Simulation summary

| compound | symmetry | system | method | remark | result | observed |
|---|---|---|---|---|---|---|
| Cd3BeS2Te2 | Pm | (001) in-plane biaxial strain of -0.75% | DFT-HSE06 | - | calculated band gap 1.26 eV | - |
| bcc SF6 | Im-3m | - | DFT (LDA) | doubtful: the pseudopotential, basis or grid may have caused an error | volume 12.4 Å³/atom | SF6 (C2/m): volume 12.64 Å³/atom (diffraction) |
| C2N2Se | Cmce | external pressure of 8 GPa | rVV10 | without LO-TO splitting | highest zone-center phonon 2220 cm-1 | - |
| Ta4AlPb | I422 | - | PET-OMAD-S (machine-learned potential) | - | elastic constant C44 59.78 GPa; Poisson's ratio (Hill average) 0.323; longitudinal speed of sound in a polycrystal 4.211 km/s; transverse speed of sound in a polycrystal 2.154 km/s; elastic Debye temperature 271.7 K | - |
| manganese fluorotitanate | P-1 | (010) in-plane biaxial strain of -3% | DFT-HSE06 | doubtful | electron effective mass 5.69 m_e | - |
| La2Ni4ZnGa3 | P-4m2 | -1.2% uniaxial deformation along [110] | MACE-MPA-0 (machine-learned potential) | - | volume 17.8 Å³/atom | - |
| C18H12Br4 | P-1 | - | rVV10 | - | volume 12.5 Å³/atom | - |
| WPBi | I4/mmm | - | DFT-HSE06 | - | density of states within about 0.2 eV of the Fermi level 0.452 states/eV per atom | - |
| Tl2HgSnS4 | C2 | in the unit cell of Cs2HgSnS4 | DFT-HSE06 | - | calculated smallest direct gap 2.699 eV; hole mass (harmonic mean over directions) 0.953 m_e | - |
| HfPd6Al | Cmmm | Cmmm ordering | DFT-HSE06 | doubtful: it includes the strain energy of another functional's geometry | energy relative to the P4/mmm order 15.46 meV/atom | - |
| NiInSn | F-43m | - | DFT (LDA) | - | volume 18.6 Å³/atom | - |
| BaCaZnP2 | Cmc21 | - | GLLB-SC | - | electron effective mass 0.33 m_e | - |